Calculated properties

At the PBEsol level, Pd6CuAuIn2 (space group P-1) (superlattice period 2 + 2) shows an energy of formation of -0.36 eV per atom.
According to LDA, Ti4CrWAl4 (space group P4/m) has a density of states within about 0.4 eV of the Fermi level of 0.758 states/eV per atom, a spin polarisation near the Fermi level of -15.43 % and a largest spin moment on one atom of 2.804 μB.
At the rSCAN level, Zr2C (space group P-3m1) shows an energy of formation of -0.75 eV per atom.
According to TM, a two-dimensional structure of Po3Bi2 has a calculated band gap of 0.53 eV.
At the r2SCAN level, CsRbCaMgSb2 (space group Pmm2) (superlattice period 1 + 1) shows a density of 3.735 g/cm³, a mean distance to the nearest neighbour of 3.352 Å, a lattice constant a of 5.155 Å, a lattice constant b of 5.161 Å, a lattice constant c of 8.795 Å and a mean distance from Rb to its 9 nearest neighbours of 3.978 Å.
At the PET-MAD-S 1.6 (machine-learned potential) level, BaCa2Zn2Cd2 (space group R-3m) shows a volume of 30.3 Å³ per atom.
According to r2SCAN, AgHgGa2O4 (space group P-6m2) has a calculated band gap of 0.00 eV.
At the r2SCAN level, CdSnSe (space group Cmme) shows a calculated band gap of 0.00 eV.
At the PET-MAD-S 1.6 (machine-learned potential) level, BaPbTi2S6 (space group P4/mmm) (superlattice period 2 + 2) shows an energy of formation of -1.49 eV per atom.
According to PET-MAD-S 1.6 (machine-learned potential), TiVB2 (space group Pmc21) (2 + 2 superlattice) has a volume of 9.8 Å³ per atom.
According to mBEEF, Cr3Fe3N2 (space group P312) (2 + 2 superlattice) has a net moment of 0.97 μB per atom.
At the HSE06 level, rock salt HgTe shows a calculated band gap of 0.00 eV. In the lab, HgTe (F-43m) shows a band gap of 0 eV (a semimetal, at an unstated temperature).
According to PBEsol, CuHg2BS4 (space group I-4) has a median energy of the optical transitions of 3.143 eV.
At the PBEsol level, YLuNi4Sb2 (space group P-3m1) (2 + 2 superlattice) shows an energy of formation of -0.62 eV per atom.
According to HSE06, In4Sb (space group P-3m1) (remark: doubtful: differences from other cells or methods may come from unequal k-meshes, smearings or other settings) has a density of states within about 0.4 eV of the Fermi level of 0.418 states/eV per atom.
At the r2SCAN level, NaSrZnBi (space group F-43m) shows a volume of 29.7 Å³ per atom.
According to r2SCAN, PdPtB (space group Pmn2_1) (superlattice period 1 + 1) has an elastic Debye temperature of 276.1 K.
According to MACE-MPA-0 (machine-learned potential), Co8NiPd (space group Pmmn) (superlattice period 2 + 2) has a bulk modulus of 193 GPa.
According to OFR2, Pd2Pt2SiGe (space group P3m1) (superlattice period 2 + 2) has a density of states within about 0.4 eV of the Fermi level of 0.315 states/eV per atom.
At the LAK level, NbMoRu2Co2 (space group P-6m2) (superlattice period 1 + 1) (remark: doubtful: the average over energy may be far from the value at the Fermi level itself, and can even change the other way) shows a density of states within about 0.4 eV of the Fermi level of 0.626 states/eV per atom.
At the PET-MAD-S 1.6+D3(BJ) (machine-learned potential) level, a two-dimensional structure of Ag2BrI (double layer, interlayer rotation 180°, I at the Br top site) shows a binding energy of the two layers of 0.140 J/m².
According to v2-sregTM, a two-dimensional structure of Te2As2S has a calculated band gap of 1.03 eV.
According to r²SCAN+D3(BJ), a sheet of HfBiTe (two layers, parallel, Te over Te) has a density of states within about 0.2 eV of the Fermi level of 0.414 states/eV per atom and a binding energy of the two layers of 0.431 J/m².
According to PBEsol, CsRbMgCdSb2 (space group Pmm2) (superlattice period 1 + 1) has a volume of 34.3 Å³ per atom.
At the RPA@r²SCAN level, TiIrRhZn (space group F-43m) shows an energy of formation of -0.79 eV per atom.
According to r2SCAN, WCo4Cu (space group F-43m) (remark: doubtful: a missing or small moment may come from starting with too little spin, or none) has a reflectance at 589 nm of 64.90 %, a refractive index at 589 nm of 3.457 and a refractive index at 193 nm of 1.128.
At the r²SCAN+rVV10 level, TiVMo2Se4Te4 (space group P3m1) (superlattice period 1 + 1) shows a volume of 23.6 Å³ per atom.
At the PET-MAD-S 1.6 (machine-learned potential) level, Rb2CuAuC4 (space group P4/mmm) (superlattice period 1 + 1) shows a volume of 25.5 Å³ per atom.
At the r2SCAN level, Co2CuAl2 (space group I4mm) shows a density of 6.837 g/cm³, a mean distance to the nearest neighbour of 2.436 Å, a lattice constant a of 2.820 Å, a lattice constant c of 14.37 Å and a mean distance from Co to its 8 nearest neighbours of 2.451 Å.
According to BEEF-vdW, VSiO2 (space group R-3m) has a density of states within about 0.4 eV of the Fermi level of 0.553 states/eV per atom.
At the MACE-MPA-0 (machine-learned potential) level, Sr2CuO3 (space group Immm) shows an energy of formation of -2.22 eV per atom.
At the BEEF-vdW level, Zr2TiSnS2Se6 (space group Cm) (superlattice period 2 + 2) shows a density of states within about 0.4 eV of the Fermi level of 0.186 states/eV per atom.